Crystal & Space group & System & Method & Remark & Result & measured \\
\hline
monoclinic Mo$_2$S$_3$ & #11 & - & PBE+D3 & - & magnetic moment 0.0 μ_B/atom & - \\
Zr3Al & Pm-3m & - & AM05 & - & polycrystalline shear modulus G 59.8 GPa; polycrystalline Young's modulus E 151 GPa; Poisson's ratio (polycrystalline average) 0.263; elastic modulus C$_{11}$ 156 GPa; elastic modulus C$_{12}$ 81.1 GPa; elastic modulus C$_{13}$ 81.1 GPa & Young's modulus = 135 GPa (L1_2) \\
beta-FeSe & #129 & - & MS2 & - & atomic volume 22 A^3/atom & volume = 19.65 Å³/atom (293 K, diffraction) \\
orthorhombic CdSb & #61 & - & r2SCANh & - & polycrystalline shear modulus G 23.5 GPa; polycrystalline Young's modulus E 60.5 GPa; Poisson's ratio (polycrystalline average) 0.287; elastic modulus C$_{11}$ 73.1 GPa; elastic modulus C$_{12}$ 34.5 GPa; elastic modulus C$_{13}$ 28.9 GPa & - \\
double perovskite BiNaCs$_2$Cl$_6$ & - & - & vdW-DF2 & - & heat of formation -1.9 eV atom⁻¹ & - \\
tetragonal MnNa$_2$Ge$_2$Se$_6$ & #140 & - & r2SCAN+D3 & D3 may have made this false & atomic volume 26 A^3/atom & volume = 26.19 Å³/atom (153 K, diffraction) \\
antifluorite Mg2Ge & Fm-3m & - & r2SCAN+D3 & - & longitudinal sound velocity 6.32 km/s; transverse sound speed c$_T$ 4.03 km/s; θ$_D$ 478 K & Debye temperature = 488 K (calorimetric, specific heat) \\
C15 Bi$_2$Cs & - & - & r2SCANh & - & heat of formation -0.3 eV atom⁻¹ & - \\
orthorhombic LaInO3 & Pnma & - & r2SCAN meta-GGA & - & atomic volume 14 A^3/atom & volume = 13.97 Å³/atom (295 K, diffraction) \\
monoclinic CsH$_2$PO$_4$ & #11 & - & rVV10 & - & lattice parameter along the a axis 4.948 Å; b lattice parameter 6.247 Å; length of lattice vector c 7.800 Å; beta 108.11 ° & a = 7.907, b = 6.388, c = 4.888 Å (monoclinic, paraelectric room-temperature phase, 300 K, powder X-ray diffraction, on the paper's own axes) \\
monoclinic GdCd$_4$O$_{10}$B$_3$ & #8 & - & optB86b-vdW & - & lattice parameter along the a axis 7.948 Å; b lattice parameter 15.750 Å; length of lattice vector c 3.531 Å; beta 99.89 ° & - \\
roaldite (Fe$_4$N) & - & - & LAK & - & lattice parameter along the a axis 3.860 Å & a = 3.79 Å (γ', N-rich limit, 5.71 mass% N) \\
2H-WSe$_2$ & - & - & vdW-DF2 & - & heat of formation -0.4 eV atom⁻¹ & formation enthalpy = -190.2 kJ/mol (298.15 K, third-law evaluation of vapour pressures at 1173-1423 K, uncertainty 10 kJ/mol, Knudsen effusion) \\
double perovskite Ba2MgWO6 & Fm-3m & - & DFT-LDA & the highest polar mode's & frequency of the q = 0 transverse optical mode 616 cm-1 & - \\
Ba2YGaTe5 & Cmc21 & - & HSE06+D3 & - & computed bandgap 1.0 eV & band gap = 1.08 eV (powder, diffuse reflectance) \\
tetragonal TlInSe2 & I4/mcm & - & r2SCAN, Reuss's bound, as under hydrostatic pressure & - & K$_0$ 26 GPa & - \\
wurtzite GaN & - & - & optB86b-vdW & - & lattice parameter along the a axis 3.202 Å; length of lattice vector c 5.221 Å & a = 3.189, c = 5.185 Å (hexagonal) \\
orthorhombic Ir$_2$S$_3$ & #60 & - & revPBE & - & atomic volume 16 A^3/atom & - \\
tetragonal Ag$_2$Y & #139 & - & r2SCAN+D4 & - & lattice parameter along the a axis 3.698 Å; length of lattice vector c 9.199 Å & a = 3.701, c = 9.201 Å (MoSi2 type) \\
zincospiroffite (Zn$_2$Te$_3$O$_8$) & - & - & r2SCANh & - & computed minimum vertical gap between the valence and conduction bands 4.71 eV & - \\
trigonal PtSe$_2$ & #164 & - & r2SCAN meta-GGA & - & heat of formation -0.5 eV atom⁻¹ & - \\
tetragonal Mn$_2$BaP$_2$ & #139 & - & MS2 & - & elastic modulus C$_{33}$ 93.8 GPa; elastic modulus C$_{44}$ 32.3 GPa; elastic modulus C$_{66}$ 43.4 GPa & - \\
gamma-CuI & #216 & - & SCAN & - & K$_0$ 43 GPa & bulk modulus = 36.6 GPa (powder, high-pressure neutron diffraction) \\
monoclinic KB$_3$O$_5$ & #14 & - & vdW-DF2 & - & heat of formation -2.6 eV atom⁻¹ & K2B6O10 (phase not stated): formation enthalpy = -1107.4 kcal/mol, or -2.6679 eV/atom (polycrystal, 298 K, solution calorimetry) \\
orthorhombic GeS & #62 & r2SCAN-D4 optimized structure & r2SCAN meta-GGA & - & ε$_{inf}$ 10.3 & electronic permittivity = 14.8 (along c) \\
tetragonal Fe$_2$Ge$_3$ & #116 & - & GGA-PBEsol & - & lattice parameter along the a axis 5.467 Å; length of lattice vector c 8.848 Å & a = 5.599, c = 8.953 Å (single crystal, 298 K, single-crystal X-ray diffraction) \\
triclinic WCuO$_4$ & #2 & - & r2SCAN meta-GGA & in a magnetic state that probably isn't this functional's lowest, since another run in it finds one of lower formation energy & lattice parameter along the a axis 4.707 Å; b lattice parameter 4.886 Å; length of lattice vector c 5.895 Å; unit cell angle ∠(b, c) 87.59 °; beta 81.97 °; unit cell angle ∠(a, b) 86.80 ° & a = 4.71, b = 5.845, c = 4.888 Å (on the paper's own axes) \\
chalcopyrite CdGeP2 & I-42d & - & B3LYP & - & computed minimum vertical gap between the valence and conduction bands 1.51 eV & band gap = 1.8 eV \\
rhombohedral Bi2Te3 & R-3m & - & r2SCAN+D4 & - & elastic modulus C$_{33}$ 27.7 GPa; elastic modulus C$_{44}$ 16.3 GPa; elastic modulus C$_{66}$ 24.7 GPa & C33 = 52 GPa (Brillouin scattering near the c axis), C44 = 27.38 GPa (single crystal, 300 K, sound velocity), C66 = 23.35 GPa (single crystal, 300 K, sound velocity) \\
cubic SrCl$_2$ & - & - & r2SCAN-L & - & computed minimum vertical gap between the valence and conduction bands 5.73 eV & band gap = 7.5 eV \\
hexagonal Rh$_3$Th$_7$ & #186 & - & r2SCANh & - & magnetic moment 0.0 μ_B/atom & - \\
rock-salt CsF & Fm-3m & - & GGA-PBEsol & - & ε$_{inf}$ 2.42 & electronic permittivity = 2.16 \\